First-principles data

1. MnBi$_2$Te$_4$ [#166], (0001) plane strained biaxially by +1.5%: rev-vdW-DF2 maximum local spin moment 4.181 Bohr magnetons, E$_{strain}$ 2.697 meV per atom, mean in-plane stress (negative in compression) 0.926 GPa [expt.: unstrained MnBi2Te4 (R-3m): ordered moment = 4.04 μB (for Mn, 10 K, neutron powder diffraction)]
2. MnO$_2$ [#102], (001) plane strained biaxially by +3%: r2SCAN maximum local spin moment 2.710 Bohr magnetons, mean in-plane stress (negative in compression) 11.78 GPa [expt.: unstrained MnO2 (P42/mnm): ordered moment = 2.34 μB (for Mn)]